Computed values

crystal	symmetry	case	functional	remark	result	experimental value
Bi2Pd	Fm-3m	-	r2SCAN	-	shear elastic modulus 22 GPa; E 60 GPa	-
Cu4La4O4SeS3 (113)	P4mm	-	r2SCAN	-	surface formation energy 0.78 J/m²	-
RbNbO3	R3m	-	r2SCAN	-	mass per unit volume 5.48 g/cm^3; energy above the lowest-energy combination of other phases 28 meV per atom; cohesive energy E_c 5.84 eV/atom	-
Pu6AgRb5Cl36	R3	-	r2SCAN+U	-	mass per unit volume 3.35 g/cm^3; energy above the lowest-energy combination of other phases 69 meV per atom	-
Ge8SbTe	Cmc21	-	r2SCAN+D4	-	net magnetic moment μ 0.00 Bohr magnetons per atom	-
MgHgAs4	C2	-	r2SCAN	-	mass per unit volume 5.77 g/cm^3; cohesive energy E_c 2.46 eV/atom	-
OsGe2 (111)	C2/m	-	r2SCAN+rVV10	-	vacuum work function 4.91 eV	-
HgNa2GeO4	Pmn2_1	-	DD-RSH-CAM with spin-orbit coupling	-	calculated band-gap energy 4.50 eV	-
Cu3La (010)	Cmcm	-	r2SCAN+rVV10	-	vacuum work function 3.38 eV	-
MgGaF5	C2/c	-	r2SCAN	-	mass per unit volume 3.81 g/cm^3; energy above the lowest-energy combination of other phases 40 meV per atom; cohesive energy E_c 4.54 eV/atom	-
α-Ta2SrO6	-	-	HSE06 (on a learned potential's structures, which DFT didn't relax again where its forces were small, with any size correction from that potential's own relaxations, and in HSE06's lattice)	-	HSE06-calculated migration energy E_m of Cu_i along the easiest route 0.73 eV	-
Pt9Sc8Ca2	I4/mmm	-	r2SCAN	-	net magnetic moment μ 0.00 Bohr magnetons per atom	-
TlAgMgHgS4	I-4	-	r2SCAN	-	mass per unit volume 5.54 g/cm^3; energy above the lowest-energy combination of other phases 30 meV per atom; cohesive energy E_c 2.93 eV/atom	-
InPt4Sb3	P6_3/mmc	-	revTPSS	-	net magnetic moment μ 0.00 Bohr magnetons per atom	-
hardystonite (ZnCa2Si2O7)	-	-	r2SCAN	-	atomic volume 12.7 Å3/atom	volume 12.80 Å³/atom (diffraction)
MoO3 (001)	P4/nmm	-	r2SCAN	may be polar	surface formation energy 2.01 J/m²	-
Ga2Pt4Ru	Ibam	-	r2SCAN	-	formation energy -0.33 eV/atom	-
η-Zn2Mg (10-10)	-	-	the study of adsorption in HSE06 (starting from r2SCAN's structures)	-	Cl adsorption energy (HSE06) -1.72 eV; E_ads of OH (HSE06) -1.25 eV; HSE06 adsorption energy difference E_ads(Cl) − E_ads(OH) -0.47 eV	-
cubic double perovskite NbAlSr2O6	-	-	DD-r2SCANH with spin-orbit coupling	-	calculated band-gap energy 5.56 eV	-
PtBe3	I4/mmm	-	r2SCAN	-	atomic volume 9.9 Å3/atom	-
NaZr2N3	Immm	(010) surface	r2SCAN	-	E_vac − E_VBM 3.84 eV	-
Ga3Be4Ge2As3Te4	P222_1	-	r2SCAN+rVV10	-	net magnetic moment μ 0.00 Bohr magnetons per atom	-
Cu2Pb3Sr4S8	C2/m	-	r2SCAN	-	mass per unit volume 5.29 g/cm^3; energy above the lowest-energy combination of other phases 31 meV per atom; cohesive energy E_c 4.17 eV/atom	-
TlTi11Ge11TaO48	Amm2	-	HSE06	-	net magnetic moment μ 0.00 Bohr magnetons per atom	-
half-Heusler PtHfGe	-	-	r2SCAN	-	mass per unit volume 12.82 g/cm^3; cohesive energy E_c 6.38 eV/atom	-
Bi8Pb4TlNi4 (110)	P2_1	no spin	r2SCAN	-	surface formation energy 0.14 J/m²	-
Zn7Hg3Si10As20 (013)	C2	-	r2SCAN	may be polar	surface formation energy 0.72 J/m²	-
Ta24AlLi6Se49	Cm	-	r2SCAN+D4	-	mass per unit volume 6.67 g/cm^3; energy above the lowest-energy combination of other phases 46 meV per atom; density of states at the Fermi level 0.35 per eV per atom	-
CaSnTe2	P4/mmm	-	HSE06+D3	-	calculated band-gap energy 0.37 eV	-
TlW6Ta13	P4/nmm	-	r2SCAN+rVV10	-	calculated band-gap energy 0.00 eV	-
In2GaAlAs4	P2221	-	r2SCAN	-	atomic volume 25.4 Å3/atom	-
Pd4Se	P-421c	(100) surface	r2SCAN	on (100), nearest to Pd	r2SCAN final-state (FS) energy of CH4 split into neighbouring adsorbates 0.17 eV	-